Calculated properties

ZnWO4 (space group P2/c, No. 13), +3% shear deformation between [100] and [010]
functional: DFT (PBEsol)
mean nearest-neighbour distance: 1.877 Å
shortest Zn nearest-neighbour distance: 2.019 Å
d_max from Zn to its first coordination shell: 2.250 Å

ordered Hf0.5Ti0.5Si0.5Ge0.5 (space group Pm, No. 6)
functional: DFT (r2SCAN)
N(E) within ~0.2 eV of EF: 0.328 states/eV per atom

Sc3Y2AlN6 (space group P3m1)
functional: PET-MAD-S 1.6 (machine-learned potential)
c44: 115.4 GPa
Voigt-Reuss-Hill Poisson ratio ν_VRH: 0.322

PbSi4C5 (space group R3m, No. 160), -3.6% biaxial strain in (0001), no Poisson relaxation
functional: DFT (r2SCAN)
remark: doubtful: the gap is so narrow that the bands may be inverted
average electron effective mass: 0.39 m_0

1T-HfSe2 (space group P-3m1, No. 164)
functional: HSE06@PBE
theoretical minimum direct band gap: 2.276 eV
experiment: smallest direct gap 2.02 eV (1T, reflectivity)

LaTaO4 (space group P-4m2, No. 115), at 3 gigapascals
functional: PET-OMat-S (machine-learned potential)
volume: 12.5 Å³ per atom
experiment: LaTaO4 (Cmc21) at ambient pressure: volume 13.61 Å³/atom (diffraction)

Li5PS4Cl2 (space group Amm2, No. 38), uniaxial [010] strain of +0.75%
functional: GW (G0W0@PBE)
theoretical minimum direct band gap: 4.781 eV

ordered In0.5Ga0.25Al0.25As (space group Pmm2, No. 25), -1.6% equibiaxial strain in (100)
functional: PET-MAD-S 1.6 (machine-learned potential)
total energy per atom referenced to zero strain: 5.060 meV per atom
average in-plane stress (tensile positive): -2.010 GPa

GaN, uniaxial [11-20] strain of -1%
functional: GLLB-SC
theoretical minimum direct band gap: 2.872 eV
experiment: unstrained GaN (wurtzite, P63mc): band gap 3.45 eV (298 K)

Pb2STe (space group R-3m)
functional: MACE-MPA-0 (machine-learned potential)
volume: 31.3 Å³ per atom

cubic perovskite CaTiO3
functional: PET-OMAD-S+D3(BJ) (machine-learned potential)
B0: 190 GPa
experiment: CaTiO3 (perovskite, Pnma): bulk modulus 177 GPa (adiabatic aggregate value)

BiSbSTe2 (space group R3m, No. 160)
functional: PBE+D3(BJ)
formation energy per atom: -0.27 eV/atom

Ti8C5 (space group R-3m, No. 166), uniaxial [0001] strain of -1.5%
functional: PET-OMAD-S (machine-learned potential)
total energy per atom referenced to zero strain: 2.098 meV per atom
uniaxial stress (tension positive): -4.016 GPa

RbLi2Sb (space group Fm-3m)
functional: DFT (r2SCAN)
formation energy per atom: -0.54 eV/atom

Hg3AsSe4I (space group P6_3mc, No. 186), at 1.5 gigapascals
functional: DFT (PBEsol)
relative volume variation: -5.905 %

MnFe (space group Pm-3m, No. 221)
functional: DFT (PBE)
density: 8.285 g/cc
mean nearest-neighbour distance: 2.434 Å
lattice parameter along the a axis: 2.811 Å
mean distance between the manganese site and the 8 closest atoms: 2.434 Å